Calculated properties

When NaCl-type CaSe is calculated with HSE06@PBE, the calculated energy band gap is 3.18 eV. In experiments on CaSe (Fm-3m), the band gap is 3.85 eV.
We ran revTPSS on NaLaFeTaO6 in F-43m and found that its calculated energy band gap is 0.00 eV.
We ran PBE0@PBE on 14H-SiC (-1.5% biaxial strain in the (10-10) plane) and found that its calculated energy band gap is 3.27 eV. In the lab, unstrained SiC (8-layer polytype, P63mc) shows a band gap of 2.8 eV (optical).
We ran HSEsol on HgGa2S4 in P-42m and found that its calculated energy band gap is 2.06 eV. When HgGa2S4 (I-4) is measured, the band gap is 2.84 eV (single crystal, photoelectric measurements).
When ZrMo2O8 in C2/c (-3% biaxial strain in the (010) plane) is calculated with PBE+U, the calculated energy band gap is 3.15 eV.
When NaCaLaBr6 in P312 is calculated with HSE06@PBE (remark: doubtful), the calculated energy band gap is 7.16 eV.
When NbWAl in P-6m2 is calculated with r2SCAN meta-GGA, the calculated energy band gap is 0.00 eV.
When MgHgSe2 in P3m1 (-2.25% uniaxial strain along [1-100]) is calculated with GW (G₀W₀@PBE), the calculated energy band gap is 0.77 eV.
We ran DFT (PBEsol) on hexagonal TaB2 (on the lattice of MoB2) and found that its calculated energy band gap is 0.00 eV. When unstrained TaB2 (P6/mmm) is measured, the band gap is 0 eV (metallic, no gap).
When NbTiN2 in P4/mmm (+1% biaxial strain in the (100) plane) is calculated with MS2, the calculated energy band gap is 0.00 eV.
When CaAl2Si2-type BaCd2As2 in P-3m1 is calculated with HSE06@PBE, the calculated energy band gap is 0.70 eV. In the lab, it shows a band gap of 0.73 eV (powder, photoluminescence).
When HfZrO4 in P-4m2 (+4.5% shear strain between [001] and [110]) is calculated with PBE0, the calculated energy band gap is 6.75 eV.